DFT results

crystal & space group & measured & functional & volume per atom [Å³/atom] \\
\hline
Fe$_4$Mn$_5$O$_{12}$ & P$\bar{1}$ & - & r2SCAN+U & 11.2 \\
C14H32I4P2Se2 & P-1 & - & r2SCAN+rVV10 & 11.7 \\
Na2TbScSe4 & P2/m & - & DFT-r2SCAN & 24.4 \\
Cu$_2$In$_2$IrPtTi$_2$ & P$\bar{4}$m2 & - & DFT-r2SCAN & 15.7 \\
double perovskite CoNbO$_6$Sr$_2$ & Fm$\bar{3}$m & - & r2SCAN+U & 11.7 \\
K$_3$PaSr$_2$Te$_6$ & C2/m & - & r2SCAN+rVV10 & 37.9 \\
Sn$_2$TaTi$_3$ & P$\bar{3}$m1 & - & DFT-r2SCAN & 18.2 \\
sodium germanide & C2/c & - & DFT-r2SCAN & 24.6 \\
AgGe$_2$Y$_2$ & P4/mbm & - & DFT-r2SCAN & 21.7 \\
Ca$_5$Ga$_2$Pt & I4/mcm & - & DFT-r2SCAN & 27.3 \\
CaIrLa$_3$ & P2$_1$ & - & DFT-r2SCAN & 34.9 \\
AgAl$_7$ & P$\bar{1}$ & - & DFT-r2SCAN & 16.2 \\
K5UBr8 & I-4 & - & r2SCAN+U & 32.5 \\
Cu$_4$Ge & Imma & - & DFT-r2SCAN & 12.3 \\
AuSY$_3$ & Pnma & - & r2SCAN+rVV10 & 24.8 \\
Sc2SbSe & P4/mmm & - & DFT-r2SCAN & 23.1 \\
BiPd2O4 & P-1 & - & DFT-r2SCAN & 12.9 \\
GeMnSc & P4/nmm & - & DFT-r2SCAN & 17.4 \\
AgAu5 & P4/mmm & - & DFT-r2SCAN & 17.5 \\
BF$_5$Pd & C2/c & - & r2SCAN+rVV10 & 12.4 \\
zinc-blende chromium nitride & - & CrN (Fm-3m): volume = 8.92 Å³/atom (diffraction) & DFT-r2SCAN & 10.6 \\
BaO$_6$PdSe & P312 & - & DFT-r2SCAN & 14.3 \\
CGe$_2$La$_2$Ru$_2$ & C2/m & - & DFT-r2SCAN & 19.8 \\
PrNdS2F2 & P4mm & - & DFT-r2SCAN & 18.2 \\
Au$_3$Ho & Pmmn & volume = 19.13 Å³/atom (diffraction) & DFT-r2SCAN & 19.5 \\
Mg$_4$N$_8$Ta$_3$Zr & R$\bar{3}$m & - & DFT-r2SCAN & 10.6 \\
Mo$_2$TaV$_2$ & R$\bar{3}$m & - & DFT-r2SCAN & 15.1 \\
GdSSb & P4/nmm & - & DFT-r2SCAN & 24.3 \\
Hf$_3$Ra$_4$S$_{10}$ & I4/mmm & - & r2SCAN+rVV10 & 26.4 \\
BaRb$_2$Se$_4$Th & P2/m & - & r2SCAN+rVV10 & 35.1 \\
Cu$_2$GaInPd$_2$Ti$_2$ & P$\bar{4}$m2 & - & DFT-r2SCAN & 14.9 \\
CoCu$_2$F$_8$ & P$\bar{1}$ & - & r2SCAN+U+rVV10 & 11.7 \\